Q: What does r2SCAN meta-GGA give for Mn2Fe2CoNi3 (P4mm)?
A: The magnetic moment per atom is 2.01 μB per atom.

Task: estimate the DFT (PBE) result for high-temperature clinoenstatite (magnesium metasilicate) (C2/c) (+2% strain along [001], no Poisson relaxation).
Answer: calculated band gap 4.42 eV
As measured, unstrained MgSiO3 (enstatite, Pbca) has a band gap of 8.8 eV (300 K, normal-incidence specular reflectance).

Q: What does SCAN give for MgAuSn (F-43m) (at the lattice parameters of MgCuSn)?
A: The density of states within about 0.2 eV of the Fermi energy is 0.302 states/eV per atom and the average electron speed at the Fermi level is 11.04 10⁵ m/s.

Task: estimate the PET-OMat-S (machine-learned potential) result for CrNbCN (R3m) (remark: without LO-TO splitting).
Answer: top zone-centre optical mode 643 1/cm

Q: What does SevenNet-l3i5 (machine-learned potential) give for NbSnSi4Ge6 (C222)?
A: The Voigt–Reuss–Hill shear modulus is 19.59 GPa and the polycrystalline Young's modulus (Hill) is 53.50 GPa.

Task: estimate the PBE+rVV10L result for InBPAs (P3m1).
Answer: density of states within about 0.4 eV of the Fermi energy 0.382 states/eV per atom

Q: What does PET-OMat-S (machine-learned potential) give for PtPdGeSi (Pm) (-1% strain applied along the [100] axis)?
A: The cell volume per atom is 15.9 Å3/atom.

Q: What does B3LYP give for tritin tetranitride (I-43d)?
A: The calculated band gap is 1.46 eV.
When Sn3N4 (Fd-3m) is measured, the band gap is 1.6 eV (powder, soft X-ray absorption and emission spectroscopy).

Task: estimate the PET-OMat-S (machine-learned potential) result for Hf2ZrSiO8 (P-4m2) (at p = 1.5 GPa).
Answer: cell volume per atom 10.8 Å3/atom

Q: What does AM05 give for NiCo2PtAl2 (P-4m2)?
A: The density of states within about 0.4 eV of the Fermi energy is 1.130 states/eV per atom, the spin polarization near EF is -63.99 % and the largest single-site spin moment (m_max) is 1.862 μB.

Task: estimate the r2SCAN meta-GGA result for CsCu2Cl3 (Cmcm).
Answer: cell volume per atom 26.3 Å3/atom
As measured, it has a volume of 26.32 Å³/atom (diffraction).

Task: estimate the CHGNet 0.3.0 (machine-learned potential) result for W3MoO12 (Cm).
Answer: Voigt–Reuss–Hill shear modulus 45.05 GPa, polycrystalline Young's modulus (Hill) 122.3 GPa, Poisson's ratio from the Hill-averaged bulk and shear moduli 0.357, polycrystalline longitudinal sound velocity 5.812 km s⁻¹, speed of sound (shear waves, polycrystal) 2.739 km s⁻¹ and Debye characteristic temperature from elastic data 376.3 K

Q: What does DFT (PBEsol) give for SnGeCS (R3m) (at p = 16 GPa)?
A: The volume change is -16.11 %.

Task: estimate the DFT (PBE) result for Pb3Cd3Sb2WO14 (P321) (at the lattice parameters of Pb3Zn3Sb2WO14).
Answer: mean nearest-neighbor separation 1.990 Å and average distance from the Cd site to its 4 nearest neighbors 2.153 Å

Task: estimate the PET-OMAD-S (machine-learned potential) result for InAlN2 (P3m1).
Answer: cell volume per atom 12.9 Å3/atom

Q: What does SevenNet-0 (machine-learned potential) give for Mn3Pt3Ni2 (P4mm) (remark: not the ground state)?
A: The cell volume per atom is 13.5 Å3/atom.

Q: What does PET-OMAD-S (machine-learned potential) give for W5MoN6 (Imm2) ((001) plane strained biaxially by +4.5%)?
A: The cell volume per atom is 10.6 Å3/atom.

Q: What does MACE-MPA-0 (machine-learned potential) give for NiPtAsI (P3m1) (at p = 2 GPa)?
A: The cell volume per atom is 19.4 Å3/atom.

Q: What does SCAN give for dilithium hexafluorozirconate (P-31m) ((0001) plane strained biaxially by -0.5%) (remark: doubtful)?
A: The hole eff. mass (directional harmonic avg.) is 4.126 m_0.

Task: estimate the r2SCAN+D3(BJ) result for Mo4Se5S3 (Cm) (+1% uniaxial strain along [010]).
Answer: calculated band gap 0.96 eV

Task: estimate the PET-OMAD-S (machine-learned potential) result for CsNaCl2 (R-3m).
Answer: Voigt–Reuss–Hill shear modulus 8.95 GPa, polycrystalline Young's modulus (Hill) 23.01 GPa, single-crystal elastic constant C11 24.94 GPa, single-crystal elastic constant C12 11.27 GPa, single-crystal elastic constant C13 14.35 GPa and single-crystal elastic constant C33 35.50 GPa

Task: estimate the r2SCAN+rVV10 result for a nanosheet of Al2SeS.
Answer: electron affinity (EA) 3.88 eV

Q: What does DFT (PBEsol) give for TiCo6Ge6 (P6/mmm) (-4.5% biaxial strain in the (0001) plane)?
A: The cell volume per atom is 11.7 Å3/atom.

Task: estimate the DFT (PBE) result for Ag3Cu3Sn2 (Pm) (+2% strain applied along the [001] axis).
Answer: cell volume per atom 17.4 Å3/atom

Q: What does r2SCAN meta-GGA give for plumbous fluoride (Fm-3m) (+4.5% [110]/[001] shear strain)?
A: The static εr is 31.6.
When unstrained PbF2 (cubic, Fm-3m) is measured, the static permittivity is 29.3 (temperature doubtful, printed as about 20 K).

Q: What does HSE06 hybrid DFT give for TiVO4 (I-4m2) ((001) plane strained biaxially by +3.6%)?
A: The magnetic moment per atom is 0.17 μB per atom.

Task: estimate the PET-OMat-S+D3(BJ) (machine-learned potential) result for AlBNP (P-6m2) ((0001) plane strained biaxially by -1.6%).
Answer: strain energy per atom 14.57 meV/atom and direction-averaged in-plane stress σip (positive for tension) -10.55 GPa

Task: estimate the DFT (PBEsol) result for 3R-copper indium oxide ((0001) plane strained biaxially by -2%) (remark: without LO-TO splitting).
Answer: top zone-centre optical mode 663 1/cm
Experimentally, unstrained CuInO2 (3-layer polytype, R-3m) has a highest zone-centre phonon of 678 cm⁻¹ (powder, Raman).

Q: What does r2SCAN meta-GGA give for CoPd (P-6m2)?
A: The density of states within about 0.2 eV of the Fermi energy is 0.950 states/eV per atom, the average electron speed at the Fermi level is 3.600 10⁵ m/s, the spin polarization near EF is -72.88 % and the largest single-site spin moment (m_max) is 2.170 μB.
Measurements on CoPd (alloy, Fm-3m) find an ordered moment of 2 μB (for Co, neutron diffuse scattering).

Task: estimate the r2SCAN meta-GGA result for Zr2WSiO8 (R3m).
Answer: cell volume per atom 26.0 Å3/atom

Q: What does PBE+U give for RbCoTa2O7 (Pmma)?
A: The magnetic moment per atom is 0.18 μB per atom.

Q: What does rVV10 give for GeBiGa3Te7 (P3m1) (at the lattice parameters of GeBiSb3Te7)?
A: The density of states within about 0.4 eV of the Fermi energy is 0.508 states/eV per atom.